Computed values

When In2Al3P4As (R3m) is calculated with GFN1-xTB (tight binding), the bulk modulus is 67 GPa.
When BaZn4La (F-43m) is calculated with HSE06, the bulk modulus is 42 GPa.
When BaCa3Be2N4 (Amm2) is calculated with PBEsol, the bulk modulus is 77 GPa.
We ran MACE-MPA-0 (machine-learned potential) on Y6AlSnC2 (Fm-3m) and found that its bulk modulus is 80 GPa.
We ran PET-OMat-S (machine-learned potential) on NbIrGa (P-62m) and found that its bulk modulus is 198 GPa.
When ReAlPb (I4mm) is calculated with PBEsol, the bulk modulus is 140 GPa.
We ran PET-OMat-S (machine-learned potential) on Y4PdZn2Al (R-3m) and found that its bulk modulus is 67 GPa.
We ran rVV10 on In2PbF4 (I4/mmm) and found that its bulk modulus is 29 GPa.
When ZrTiV2N2 (Pm) is calculated with PBEsol, the bulk modulus is 221 GPa.
We ran PBEsol on Zn5S3TeSe (P1) and found that its bulk modulus is 69 GPa.
We ran PBEsol on ordered Sc0.5In0.5N (R-3m) and found that its bulk modulus is 196 GPa.
We ran PBE0 on RbMgZnBO3Br2 (R3) and found that its bulk modulus is 33 GPa.
When InAl5P3N3 (P3m1) is calculated with PET-MAD-S 1.6 (machine-learned potential), the bulk modulus is 110 GPa.
We ran PET-OMAD-S (machine-learned potential) on Sc2YAlO6 (R-3) and found that its bulk modulus is 153 GPa.
When MgZn2Se3 (P3m1) is calculated with PET-OMat-S (machine-learned potential), the bulk modulus is 51 GPa.
When HfWN (P31m) is calculated with PBEsol, the bulk modulus is 278 GPa.
We ran PBEsol on YHf2B6 (P6/mmm) and found that its bulk modulus is 230 GPa.
When Mo3Rh5 (Amm2) is calculated with PET-MAD-S 1.6 (machine-learned potential), the bulk modulus is 229 GPa.
We ran SevenNet-0+D3(BJ) (machine-learned potential) on SnSiO4 (C2221) and found that its bulk modulus is 14 GPa.
We ran rVV10 on As2SO (P-1) and found that its bulk modulus is 23 GPa.
We ran PBEsol on AgMnAlTe3 (Cm) (remark: not the ground state) and found that its bulk modulus is 47 GPa.
When Mg2La2Au2Si3Ge (C2) is calculated with PBEsol, the bulk modulus is 91 GPa.
When Lu2SnN (R-3m) is calculated with PBEsol, the bulk modulus is 111 GPa.
We ran AM05 on SrMgAgSn2 (I-4m2) and found that its bulk modulus is 51 GPa.
We ran PBEsol on SrMg2As2 (I4/mmm) and found that its bulk modulus is 45 GPa.
We ran PBEsol on Nb2NiSi2 (P4/mbm) and found that its bulk modulus is 205 GPa.
We ran PBEsol on Sn4SSe2Te (Cmmm) and found that its bulk modulus is 54 GPa.
We ran PBEsol on Sr2OsRuFe2Si4 (C222) (remark: not the ground state) and found that its bulk modulus is 92 GPa.
When CaAu4ZnIn (I-4m2) is calculated with SevenNet-l3i5 (machine-learned potential), the bulk modulus is 85 GPa.
We ran r²SCAN on Ni2Pt2Al (C2/m) and found that its bulk modulus is 224 GPa.
When ScCu5S (P4/mmm) is calculated with PBEsol, the bulk modulus is 113 GPa.
Experimentally, InVO4 (Cmcm) has a bulk modulus of 69 GPa (powder, synchrotron X-ray diffraction in a diamond-anvil cell). We ran r²SCAN on orthorhombic indium orthovanadate and found that its bulk modulus is 88 GPa.